DFT results

Crystal  Space group  System  Theory  Remark  Result  observed
defect chalcopyrite cadmium gallium selenide  -  -  PET-OMat-S (machine-learned potential)  -  V/N 27.1 Å^3/atom  volume 25.28 Å³/atom (diffraction)
Na3As-type sodium phosphide  -  -  r2SCAN  without LO-TO splitting  highest optical phonon frequency at Γ 238 cm^-1  -
half-Heusler ZnNaAs  -  -  r2SCAN  -  E_form -0.41 eV atom⁻¹  -
orthorhombic WVN2  Imm2  -  RPBE  -  V/N 9.7 Å^3/atom  -
BeZnSeTe  R3m  +3% uniaxial strain along [0001], other dimensions held  PBEsol  -  mean NN distance 2.352 Å; shortest Zn–neighbor distance in the first coordination shell 2.462 Å; longest Zn–X distance (X = first-shell neighbor) 2.671 Å  -
omega-phase titanium  -  -  PET-OMat-S (machine-learned potential)  -  Hill shear modulus 62.95 GPa; E_VRH 157.6 GPa; elastic constant C11 203.0 GPa; elastic constant C12 85.96 GPa; elastic constant C13 29.14 GPa; elastic constant C33 259.4 GPa  shear modulus 60 GPa (polycrystal, resonant ultrasound), Young's modulus 152 GPa (polycrystal, resonant ultrasound), C11 178.9 GPa (300 K, measured polycrystal stiffness), C12 90.2 GPa (300 K, measured polycrystal stiffness), C13 60.8 GPa (300 K, measured polycrystal stiffness), C33 228.4 GPa (300 K, measured polycrystal stiffness)
antifluorite magnesium silicide  -  -  PBEsol+D3(BJ)  without LO-TO splitting  highest optical phonon frequency at Γ 304 cm^-1  highest zone-centre phonon 266.9 cm⁻¹ (300 K, infrared-active TO mode)
trigonal MoWCSi  P3m1  -  PBEsol  -  compression modulus 287 GPa  -
hexagonal Co6NbTi  P-6m2  -  r2SCAN  -  E_form -0.03 eV atom⁻¹  -
carobbiite (potassium fluoride)  -  -  PBE0@PBE  -  theoretical VBM–CBM gap 9.25 eV  band gap 10.9 eV
padmaite (BiPdSe)  -  -  LDA  -  V/N 21.5 Å^3/atom  -
rhombohedral CdCS3  R-3c  -  PBE  without LO-TO splitting  highest optical phonon frequency at Γ 883 cm^-1  -